Calculated properties

PBEsol predicts that ScIn₂GaO₆ in R3, no. 146 ((0001) plane strained biaxially by -0.75%) has an average volume per atom of 12 Å³ per atom. LDA gives CoPdNi2Si8 in Cm a DOS within ~0.4 eV of E_F of 0.222 states/eV per atom. SevenNet-0 (machine-learned potential) gives AuBi₃ in P4/mmm, no. 123 an average volume per atom of 32 Å³ per atom. PBE+U gives NaLa₄VO₈ in Cmmm, no. 65 an a of 5.654 Å, a b-axis length of 12.48 Å and a unit cell dimension c of 5.717 Å. HSE06@PBE gives GaAl3N4 in Cm (-2.25% biaxial strain in the (001) plane) a computed band-gap energy of 5.1 eV. In experiments on GaAl3N4 (alloy, P63mc), the band gap is 5.2 eV (film, doped, 295 K, photoluminescence). HSEsol predicts that ordered Mg₀.₅Zn₀.₅O in P3m1, no. 156 has a computed band-gap energy of 3.4 eV. When Mg0.5Zn0.5O (alloy) is measured, the band gap is 4.5 eV (film, metastable solid solution). PBE predicts that TiSSe in P2/m (on the lattice of HfSSe) has a computed band-gap energy of 0.0 eV. GFN1-xTB (tight binding) predicts that Ga3AlAs4 in Amm2 (at 4 GPa) has a minimum optical phonon frequency ω_min at the Γ point (imaginary modes negative) of 34.74 cm⁻¹. PET-MAD-S 1.6 (machine-learned potential) predicts that CGeSi₄ in Imm2, no. 44 (remark: without LO-TO splitting) has a top zone-centre optical mode of 615 cm⁻¹. r2SCAN predicts that ordered InP₀.₄Sb₀.₆ in Imm2, no. 44 (uniaxial [010] strain of +1%) has an E_strained − E_unstrained of 0.682 meV per atom and a uniaxial stress σ (positive in tension) of 0.693 GPa. PBEsol predicts that an ultrathin sheet of Sn₂GeMgO₄ (uniaxially strained by -0.8% along a shortest lattice vector) has a transverse in-plane strain ε_trans of 0.825 %. PBEsol gives TaWAl₄ in Cmmm, no. 65 an average volume per atom of 16 Å³ per atom. PBEsol gives PtPdSn₈ in C222, no. 21 an enthalpy of formation of -0.3 eV per atom. PBE predicts that TiPt2NiSi4 in Pm (+2% biaxial strain in the (010) plane) has a DOS within ~0.2 eV of E_F of 0.611 states/eV per atom, an E_strained − E_unstrained of 6.535 meV per atom and an average in-plane normal stress (+ tensile, − compressive) of 3.231 GPa. PBE+D4 predicts that Na₂Br₃ in R3̄c, no. 167 (remark: doubtful: it includes the strain energy of another functional's geometry) has an enthalpy of formation of -1.3 eV per atom. SevenNet-l3i5 (machine-learned potential) predicts that In2GaAs3 in Imm2 (-1% biaxial strain in the (001) plane) has an average volume per atom of 27 Å³ per atom.